Computed values

With optB86b-vdW, we obtain for LaNi2AsN in Cmcm (remark: doubtful: it includes the strain energy of another functional's geometry) a heat of formation of -0.8 eV/atom. With r2SCAN+D3(BJ)-ATM, we obtain for Cu2Ga2Ge in P-3m1 a density of states within about 0.2 eV of the Fermi energy of 0.325 states/eV per atom. With HSE06+BSE, we obtain for SrCaHgF6 in Imm2 a lowest direct exciton binding energy of 2.039 eV and a n(589 nm) with excitonic effects of 1.616. Calculations on GeIn2O6Si in P31m, trigonal with LDA yield a calculated bandgap of 1.8 eV. With r2SCAN+rVV10, we obtain for AcCuO6S in P312, trigonal a heat of formation of -1.8 eV/atom. With HSE06, we obtain for CHf2Sb in R-3m, rhombohedral a calculated bandgap of 0.0 eV. Calculations on CrIrRu5Ti in Amm2, orthorhombic (at 12 GPa) with r2SCAN yield a cell parameter a of 3.726 Å, a lattice parameter b of 7.520 Å, a unit-cell parameter c of 7.500 Å, a D_calc of 12.60 g/cm³, a ⟨dNN⟩ of 2.577 Å and a shortest Cr–neighbor distance in the first coordination shell of 2.546 Å. With HSE06, we obtain for O2Sr in Pa-3, cubic a heat of formation of -1.8 eV/atom. Experimentally, O2Sr (I4/mmm) has a formation enthalpy of -633.6 kJ/mol (298 K, Kubaschewski thermochemical tables). With HSEsol, we obtain for AlAs4In4P in Imm2, orthorhombic a lowest q = 0 optical phonon frequency ν_opt (minus sign if imaginary) of 48.38 cm-1. With MS-PBEl, we obtain for SbY2 in P4/nmm, tetragonal a V/N of 28 Å3/atom. With r2SCAN-L, we obtain for Ta2Se in P4/nmm (+0.8% uniaxial strain along [100]) a density of states within about 0.2 eV of the Fermi energy of 0.621 states/eV per atom. Calculations on RuPdSi2 in Pmc21 with PBEsol yield a lowest q = 0 optical phonon frequency ν_opt (minus sign if imaginary) of 110.1 cm-1. Calculations on Ge2Hf2NiPt in R3m, rhombohedral (on the lattice of Ti2PtNiGe2) with HSE06 yield a lowest q = 0 optical phonon frequency ν_opt (minus sign if imaginary) of 100.8 cm-1. With r2SCAN, we obtain for CsI2N6Rb3 in P4, tetragonal (remark: doubtful) a directionally averaged hole effective mass (harmonic mean) of 3.467 mₑ. Calculations on In2Ga2PSbAsN in Pm with PBEsol yield a GH of 28.13 GPa, a modulus of elasticity (Hill average) of 74.17 GPa, a highest Γ-point phonon frequency of the simulation cell of 491.5 cm-1, a formation energy referenced to the Pm phases of In2Ga2PSbAs2 and In2Ga2PSbN2 of 41.42 meV per atom, a Poisson's ratio (Voigt–Reuss–Hill average) of 0.318 and a Vickers hardness predicted by an empirical model of 4.247 GPa. With PBEsol, we obtain for In6WO12 in R-3 (-3% biaxial strain in the (0001) plane) a lowest q = 0 optical phonon frequency ν_opt (minus sign if imaginary) of 92.54 cm-1, a direction-averaged optical dielectric constant of 5.383, a static refractive index n(0) averaged over directions of 2.320 and an extraordinary minus ordinary refractive index of -0.077.